PbCd4Se5 (space group I-4) | HLE17 | electron band mass 0.77 m_0
monoclinic CsRbIn<sub>2</sub>O<sub>2</sub> (space group Cm) | MACE-MPA-0 (machine-learned potential) | bulk elastic modulus 20 GPa
tetragonal Li<sub>8</sub>Al (space group I4/mmm) | DFT (PBEsol) (remark: without LO-TO splitting) | ω<sub>max</sub>(Γ) 343 cm⁻¹
trigonal Zr<sub>3</sub>SSe<sub>5</sub> (space group P31m) | B3PW91 | theoretical band gap E<sub>g</sub> 1.54 eV
delafossite PdCoO<sub>2</sub> (space group R-3m), at 2.5 GPa | r2SCAN meta-GGA | DOS within ~0.2 eV of E<sub>F</sub> 0.119 states/eV per atom | Drude plasma energy ħω_p averaged over directions 3.821 eV | ω<sub>p</sub> (basal plane) 4.676 eV | bulk resistivity × MFP, directional mean 23.13 10⁻¹⁶ Ω m² | ab-plane ρ × λ 15.45 10⁻¹⁶ Ω m²; vs experiment: PdCoO2 (R-3m): plasma energy 0.285 eV (along c, at room temperature, from a fit to reflectance spectra, on a single crystal); PdCoO2 (R-3m) at ambient pressure: plasma energy 4.09 eV (single crystal, in the basal plane, Drude fit to the optical conductivity)
tetragonal YNi<sub>2</sub>GeP (space group I4mm) | DFT (PBEsol) (remark: without LO-TO splitting) | ω<sub>max</sub>(Γ) 344 cm⁻¹
rhombohedral PbSnSSe (space group R3m) | WC (remark: doubtful: it includes the strain energy of another functional's geometry) | ΔE<sub>f</sub> -0.50 eV atom⁻¹
L21 NbRu<sub>2</sub>Al, +1.5% isotropic strain within the (001) plane | HSE06 hybrid DFT | total energy per atom referenced to zero strain 10.35 meV per atom | avg. in-plane stress (+ = tension) 7.546 GPa
triclinic Zr<sub>3</sub>CuAu<sub>2</sub>Ga<sub>3</sub>Sn<sub>3</sub> (space group P-1), -2% isotropic strain within the (010) plane | r2SCAN meta-GGA (remark: without LO-TO splitting) | ω<sub>max</sub>(Γ) 231 cm⁻¹
BaSrCu2 (space group P4/mmm) | PBEsol+D3(BJ) | theoretical band gap E<sub>g</sub> 0.00 eV
Mg4BiSbN6 (space group Cm) | HLE17 | electron band mass 0.28 m_0
tetragonal Ag<sub>2</sub>Cu (space group P4/nmm) | r2SCAN meta-GGA | ΔE<sub>f</sub> 0.05 eV atom⁻¹
tetragonal ScIrGa<sub>5</sub> (space group P4/mmm) | HSE06 hybrid DFT | softest optical mode frequency at q = 0 (negative if unstable) 93.96 cm⁻¹
hexagonal RbCuTe (space group P6<sub>3</sub>/mmc) | BEEF-vdW | harmonic average of the effective mass of holes over crystal directions 0.160 m_0 | Hill-averaged shear modulus G<sub>H</sub> 16.50 GPa | Young's modulus (Voigt–Reuss–Hill average) 40.83 GPa | elastic stiffness coefficient c<sub>11</sub> 64.11 GPa | elastic stiffness coefficient c<sub>12</sub> 22.15 GPa
defect chalcopyrite zinc selenogallate | PET-OMAD-S (machine-learned potential) | cell volume per atom 23.5 A^3/atom
RuPt2Al4 (space group R-3m), +2% uniaxial strain along [0001], other dimensions held | r2SCAN meta-GGA | average nearest-neighbour interatomic distance 2.568 Å | minimum first-shell distance around Ru 2.598 Å | longest Ru–neighbour distance in the first coordination sphere 2.999 Å